DFT results

formula  symmetry  case  theory  remark  result  expt.
Ga2AlP3  P3m1  -1% biaxial strain in the (0001) plane  PBEsol  -  volume per atom 19.9 Å³/atom  -
HfZr3Se6S2  -  sheet  PBE  -  computed band gap Eg 0.31 eV  -
wurtzite InN  P63mc  -  PBE  -  formation energy from the elements 0.10 eV atom⁻¹  formation enthalpy = -17.6 kJ/mol, or -0.0912 eV/atom (wurtzite, 298 K)
BiI  F-43m  -  PBE+D3(BJ)  -  density of electronic states g(E) within roughly 0.2 eV on either side of the Fermi level 1.212 states/eV per atom; mean magnitude of the group velocity on the Fermi surface 3.579 10⁵ m/s; energy relative to the C2/m (form 1) phase 931.2 meV per atom  -
AlGa2N3  Imm2  -  PBEsol  -  density ρ 5.215 g/cm³; avg. NN distance rNN 1.909 Å  -
Al2ScN3  P3m1  +4.5% uniaxial strain along [1-100]  PBEsol  doubtful  hole conductivity effective mass (directional harmonic mean) 2.351 m0  -
MoP  P63/mmc  -  LDA  -  density of electronic states g(E) within roughly 0.2 eV on either side of the Fermi level 0.433 states/eV per atom; mean magnitude of the group velocity on the Fermi surface 5.962 10⁵ m/s  -
FeB-type HfSi  Pnma  +0.5% biaxial strain in the (001) plane  PBE  -  density of electronic states g(E) within roughly 0.2 eV on either side of the Fermi level 0.221 states/eV per atom  -
antifluorite Li2Te  Fm-3m  -4.5% uniaxial strain along [001], other dimensions held  PET-OMAD-S (machine-learned potential)  -  E(ε) − E(0) 6.242 meV per atom; stress along the uniaxial loading direction (positive for tension) -2.110 GPa  -
MgZrCSe  P3m1  -  PBEsol  without LO-TO splitting  highest phonon wavenumber at q = 0 (without LO–TO splitting) 766 1/cm  -
Sr2Ag5Zn5  P6mm  -  PBE  -  lattice parameter a 5.738 Å; lattice parameter c 8.729 Å; density ρ 6.947 g/cm³; avg. NN distance rNN 2.785 Å; minimum first-shell coordination distance d_min of Sr 3.314 Å; first-shell Sr bond distance (max.) 3.665 Å  -
B2 LuAu  Pm-3m  -  PET-MAD-S 1.6 (machine-learned potential)  -  Hill-averaged shear modulus GH 30.66 GPa; polycrystalline Young's modulus (Hill) 83.02 GPa; elastic stiffness constant C11 130.0 GPa; elastic stiffness constant C12 77.15 GPa; elastic stiffness constant C44 33.84 GPa; ν (Hill average) 0.354  -
fluorite-type PtGa2  Fm-3m  -  PBE  without LO-TO splitting  highest phonon wavenumber at q = 0 (without LO–TO splitting) 163 1/cm  -
LiAg3Cl2Br2  P4mm  -  PBE  -  hole conductivity effective mass (directional harmonic mean) 0.582 m0  -
Sr2RuHfO6  P4/mmm  at 8 GPa  LAK  -  volume per atom 12.8 Å³/atom  -
PbSrZr2O6  Amm2  on the lattice of BaSrZr2O6  PBE  doubtful  hole conductivity effective mass (directional harmonic mean) 1.545 m0  -
InGaSb2  Cm  -  PBEsol  -  lattice parameter a 6.311 Å; b-axis length 5.711 Å; lattice parameter c 6.240 Å; density ρ 7.214 g/cm³; avg. NN distance rNN 2.844 Å; angle between the a and c axes of the conventional cell 118.8 deg  -
TiZrO4  R-3m  -  PBE  -  computed smallest direct gap 1.878 eV  TiZrO4 (alloy, Pbcn): band gap = 3.65 eV (diffuse reflectance at room temperature)
ordered Ge1.5Si1.5N4  Cc  +1% biaxial strain in the (010) plane  r2SCAN+D3(BJ)-ATM  -  computed smallest direct gap 3.607 eV  -
Hf4C3N  Cmmm  -  PBEsol  -  density of electronic states g(E) within roughly 0.2 eV on either side of the Fermi level 0.166 states/eV per atom  -
SnGe3Se2S2  Pm  +3% biaxial strain in the (001) plane, other dimensions held  rev-vdW-DF2  -  me* 0.30 m0  -
ordered HgSe0.25Te0.75  P3m1  -  Stillinger-Weber (force field)  -  Hill-averaged shear modulus GH 15.24 GPa; polycrystalline Young's modulus (Hill) 41.03 GPa; elastic stiffness constant C11 66.01 GPa; elastic stiffness constant C12 35.38 GPa; elastic stiffness constant C13 31.89 GPa; elastic stiffness constant C33 68.98 GPa  -
hcp Re  P63/mmc  at 15 GPa  rSCAN  -  computed band gap Eg 0.00 eV  Re (P63/mmc) at ambient pressure: band gap = 0 eV (a metal, no gap)
wurtzite GaP  P63mc  -  BLYP  -  computed band gap Eg 1.05 eV  GaP (P63mc): band gap = 2.19 eV (nanostructure, film, 10 K, photoluminescence excitation)
MgTl2C2  P-3m1  -  PET-OMat-S (machine-learned potential)  -  Hill-averaged shear modulus GH 8.86 GPa; polycrystalline Young's modulus (Hill) 25.20 GPa; elastic stiffness constant C11 105.7 GPa; elastic stiffness constant C12 67.57 GPa; elastic stiffness constant C13 27.39 GPa; elastic stiffness constant C33 64.93 GPa  -
ordered Cd0.5Hg0.5S  P3m1  -2.4% biaxial strain in the (10-10) plane  PET-OMAD-S (machine-learned potential)  -  E(ε) − E(0) 6.496 meV per atom; average in-plane normal stress (+ tensile, − compressive) -1.754 GPa  -
Pb2SnZr3O9  P-3m1  -  PBEsol  without LO-TO splitting  highest phonon wavenumber at q = 0 (without LO–TO splitting) 839 1/cm  -
TiTa  Cmmm  +1% biaxial strain in the (001) plane  SevenNet-0 (machine-learned potential)  without LO-TO splitting  highest phonon wavenumber at q = 0 (without LO–TO splitting) 137 1/cm  -
MgI2O6  P3  +0.8% biaxial strain in the (0001) plane  PBE+D3(BJ)  -  computed band gap Eg 3.31 eV  -
Mg2ScPO2  I4/mmm  -  PBEsol  -  density of electronic states g(E) within roughly 0.2 eV on either side of the Fermi level 0.020 states/eV per atom  -
Cu2Co3Pt  Cmmm  -  LDA  -  net magnetization 0.80 Bohr magnetons per atom  -
WZ AlAs  -  -  r2SCAN  -  incompressibility 77 GPa  AlAs (F-43m): bulk modulus = 74 GPa (X-ray diffraction in a diamond anvil cell)